Computed values

With PBEsol, we obtain for ZrSiO$_4$ [#12] (remark: without LO-TO splitting) a top optical phonon of 1032 cm⁻¹. Experimentally, ZrSiO4 (zircon, tetragonal, I41/amd) has a highest zone-centre phonon of 1008 cm⁻¹ (Raman spectroscopy). Calculations on SiO$_2$ [#74] (+0.8% equibiaxial strain in (100)) with non-SCC DFTB (tight binding) (remark: without LO-TO splitting) yield a top optical phonon of 1235 cm⁻¹. Experimentally, unstrained SiO2 (P42/mnm) has a highest zone-centre phonon of 966.2 cm⁻¹ (Raman). With LDA, we obtain for BN [#42] (uniaxial strain ∥ [100]: +2.4%, transverse dimensions constant) (remark: without LO-TO splitting) a top optical phonon of 1344 cm⁻¹. Experimentally, unstrained BN (hexagonal, AA' stacking, P63/mmc) has a highest zone-centre phonon of 1366 cm⁻¹ (Raman spectroscopy). Calculations on a two-dimensional crystal of ZnAl$_2$O$_4$ with PBEsol (remark: without LO-TO splitting) yield a top optical phonon of 951 cm⁻¹. Calculations on CdI$_2$ [#166] with PBE+D3(BJ) (remark: without LO-TO splitting) yield a top optical phonon of 133 cm⁻¹. Calculations on Sr$_2$ZrHfO$_6$ [#87] with MACE-MPA-0 (machine-learned potential) (remark: without LO-TO splitting) yield a top optical phonon of 775 cm⁻¹. Calculations on Cd$_3$SeTe$_2$ [#156] (under 4.5 GPa pressure) with PET-MAD-S 1.6 (machine-learned potential) (remark: without LO-TO splitting) yield a top optical phonon of 201 cm⁻¹. Calculations on HfSi [Cmmm] (on the lattice of TiSi) with LDA (remark: without LO-TO splitting) yield a top optical phonon of 419 cm⁻¹. With r²SCAN, we obtain for PbBi$_2$TiO$_6$ [#146] (remark: without LO-TO splitting) a top optical phonon of 616 cm⁻¹. Calculations on NiAg$_2$ [#139] with MACE-MPA-0 (machine-learned potential) (remark: without LO-TO splitting) yield a top optical phonon of 178 cm⁻¹. Calculations on alpha-NiS [P63/mmc] with MACE-MPA-0 (machine-learned potential) (remark: without LO-TO splitting) yield a top optical phonon of 264 cm⁻¹. In experiments on NiS (R3m), the highest zone-centre phonon is 370 cm⁻¹ (Raman). Calculations on ZrSiC$_2$ [#186] with PBE (remark: without LO-TO splitting) yield a top optical phonon of 809 cm⁻¹. With PET-MAD-S 1.6 (machine-learned potential), we obtain for TiTaCN [#123] (remark: without LO-TO splitting) a top optical phonon of 571 cm⁻¹. Calculations on RuNiAl2 [P4/mmm] (+3% biaxial strain in the (001) plane) with PBEsol (remark: without LO-TO splitting) yield a top optical phonon of 404 cm⁻¹. With MACE-MPA-0+D3(BJ) (machine-learned potential), we obtain for HfSSe [P3m1] (+1% biaxial strain in the (0001) plane, other dimensions held) (remark: without LO-TO splitting) a top optical phonon of 300 cm⁻¹. Calculations on KZnErH$_6$ [#156] with MACE-MPA-0 (machine-learned potential) (remark: not the ground state; without LO-TO splitting) yield a top optical phonon of 1439 cm⁻¹.